At the B3LYP level, CuBi₃O₆ (space group No. 10) shows a calculated energy gap of 1.88 eV.
At the GW (G0W0 from r²SCAN) level, oxovanadium(V) phosphate (space group No. 135) ([001] axis strained by +2%, remaining dimensions unchanged) shows a calculated energy gap of 3.83 eV.
At the optB88-vdW level, CSe2 (space group Cmce) (remark: doubtful: it relaxed to a cell whose proportions differ from the given one's by over 8%) shows a calculated energy gap of 2.00 eV.
According to r²SCAN, TlSnSbBr₆ (space group No. 149) (-3.6% isotropic strain within the (0001) plane) has a calculated energy gap of 2.04 eV.
According to HSE, Sc₄Mn₄PbSi₃ (space group No. 107) (AFM stacking of FM (101) layers) has a calculated energy gap of 0.00 eV.
According to r²SCAN+rVV10, Ba₂CaCu₂Tl₂O₈ (space group No. 139) (at 8 GPa) has a calculated energy gap of 0.00 eV.
At the SCAN+rVV10 level, InGa₃Sb₂As₂ (space group No. 156) shows a calculated energy gap of 0.00 eV.
According to HSE, MgCdSn₂O₄ (space group No. 65) (constrained to the MgCdZn₂O₄ lattice) has a calculated energy gap of 0.00 eV.
At the HSE level, RuCoCuAl (space group P4mm) (+1.5% shear strain between [001] and [110]) shows a calculated energy gap of 0.00 eV.
According to HSE, BaZnO2 (space group P3121) (-2.4% biaxial strain in the (10-10) plane, other dimensions held) has a calculated energy gap of 4.18 eV.
At the HSE06+D3 level, magnesium metagermanate (space group No. 11) (at 4 GPa) shows a calculated energy gap of 5.24 eV. In the lab, MgGeO3 (Pbca) at ambient pressure shows an optical gap of 5.68 eV (polycrystal, 295 K, diffuse reflectance).
At the GGA-PBEsol level, BaIrRh₂In₄ (space group No. 166) (+3% isotropic strain within the (11-20) plane) shows a calculated energy gap of 0.00 eV.